| Formula | Symmetry | System | Method | Remark | Result | expt. |
|---|---|---|---|---|---|---|
| double perovskite Sr2CaUO6 | - | - | a fit to the RPA's screening (on r²SCAN's bands) | - | screening wavenumber 1.40 Å⁻¹ | - |
| intermetallic BaIr2Ga2 | Fddd | - | r²SCAN | - | bulk elastic modulus 94 GPa | - |
| Ti8C2N3 | C2/m | germanium dissolved at low concentration | r²SCAN | - | ΔH_sol(Ge on Ti site) 2.46 eV; E_sol(Ge_Ti) at the solubility limit 4.05 eV; volume change per Ge atom substituting for Ti 1.5 Å^3 | - |
| hafnium tantalum nitride (Hf2TaN4) | Fd-3m | - | r²SCAN | - | calculated Eg 0.00 eV | - |
| olivine-type sodium tetrachlorozincate | - | - | G₀W₀@r²SCAN (with r²SCAN's spin-orbit coupling added) | - | calculated smallest direct gap from G0W0 with spin-orbit coupling 7.97 eV; smallest vertical gap minus band gap by single-shot GW including spin-orbit effects 0.00 eV | - |
| SnSbTe3 | P21/m | - | r²SCAN+rVV10 | - | V/N 32.5 Å³ per atom | - |
| Mg2ZrSn(SO4)6 | R3 | - | r²SCANh | - | calculated minimum direct band gap 5.51 eV; calculated band gap with SOC 5.46 eV; D_calc 2.96 g/cc; energy relative to the most stable decomposition products -5 meV per atom | - |
| Ni3Si2O5(OH)4 | P31m | (10-12) surface | r²SCAN+U+rVV10 | perhaps lowered by a distortion | surface formation energy 1.06 J/m2 | - |
| intermetallic Ta4W2Mo3 | I4/mmm | (112) facet | r²SCAN | - | E_vac − EF 4.45 eV | - |
| Ag2SiSe3 | Cmc21 | - | a fit to the RPA's screening (on r²SCAN's bands) | - | screening wavenumber 1.22 Å⁻¹ | - |
| potassium platinum selenide (KPt2Se3) | P-3m1 | - | HSE | - | calculated minimum direct band gap 1.88 eV; calculated band gap with SOC 1.62 eV | - |
| lithium vanadium carbide (LiV15C8) | Cm | - | r²SCAN | - | D_calc 5.56 g/cc; energy relative to the most stable decomposition products 108 meV per atom; cohesive energy 5.97 eV per atom; Fermi-level density of states 0.51 per eV per atom | - |
| PbTm2S4 | Pnma | - | r²SCAN+rVV10 | 4f moments left out | magnetization M 0.00 μ_B/atom | - |
| intermetallic Gd3Pd6Al2 | Im-3m | (211) facet | r²SCAN | - | surface formation energy 1.49 J/m2 | - |
| ruthenium boride (Ru2B) | P-3m1 | - | r²SCAN | - | V/N 11.5 Å³ per atom | - |
| zirconium gold antimonide (Zr5AuSb3) | P63/mcm | - | r²SCAN | - | D_calc 8.72 g/cc; energy relative to the most stable decomposition products -34 meV per atom; cohesive energy 5.22 eV per atom; Fermi-level density of states 0.40 per eV per atom | - |
| y-YDS | - | - | r²SCAN (on a learned potential's structures, which DFT didn't relax again where its forces were small, with any size correction from that potential's own relaxations) | - | lowest energy barrier for long-range migration of interstitial Cu 0.788 eV | - |
| Ca2AsO3N | Pnma | - | r²SCAN | - | formation energy -2.09 eV per atom | - |
| MnP-type palladium monosilicide | Pnma | osmium dissolved at low concentration | r²SCAN | - | ΔH_sol(Os on Pd site) -1.06 eV; E_sol(Os_Pd) at the solubility limit 0.37 eV; volume change per Os atom substituting for Pd -1.9 Å^3; binding energy between a vacancy and substitutional osmium on the palladium site -0.46 eV | - |
| intermetallic NiIrIn | C2/m | - | r²SCAN | - | formation energy -0.03 eV per atom | - |
| Hf2Se3S3 | Pm | - | r²SCAN+D4 | - | V/N 22.7 Å³ per atom | - |
| cadmium zinc selenide (CdZnSe2) | P-4m2 | (112) facet | r²SCAN+rVV10 | - | surface formation energy 0.50 J/m2 | - |
| niobium sulfide (Nb3S5) | P1 | - | r²SCAN+rVV10 | - | bulk elastic modulus 95 GPa | - |
| CuVO(SeO3)2 | P21/c | - | r²SCAN+U+rVV10 | - | layer exfoliation energy 22.8 meV/Å² | - |
| Pd5Se | C2/m | - | r²SCAN | - | r²SCAN ΔE_ads(H) -0.69 eV; DFT-r2SCAN CO adsorption energy -2.128 eV; r2SCAN adsorption energy of H relative to that of CO 1.44 eV | - |
| osmium germanide (Os2Ge3) | P-4c2 | - | r²SCAN | - | magnetization M 0.00 μ_B/atom | - |
| calcium pyrovanadate | P-1 | - | HSE | - | calculated minimum direct band gap 4.58 eV | band gap 2.67 eV (powder, UV-visible absorption edge) |
| tantalum nickel phosphide (TaNiP) | Pnma | (210) facet | r²SCAN | - | r²SCAN ΔE_ads(O) -0.92 eV; r²SCAN ΔE_ads(C) 2.11 eV; r2SCAN adsorption energy of C relative to that of O 3.031 eV | - |
| intermetallic GdPdAl | Pnma | (210) facet | r²SCAN | - | E_vac − EF 3.57 eV | - |
| scandium zirconium antimonide (Sc3Zr2Sb3) | P63/mcm | (0001) facet | r²SCAN | - | E_vac − EF 3.01 eV | - |
| barium orthoarsenate | R-3m | - | an optimally tuned hybrid (PBE-based) | - | SR exact-exchange weight from optimal tuning 29.4 %; spread of the WF selected for tuning 2.08 Å² | - |
| barium zirconium titanium oxide (Ba4Zr3TiO12) | I4mm | neutral vacancy on the O sublattice (V_{O}), at the O-rich extreme | r²SCAN | - | E_form 6.12 eV | - |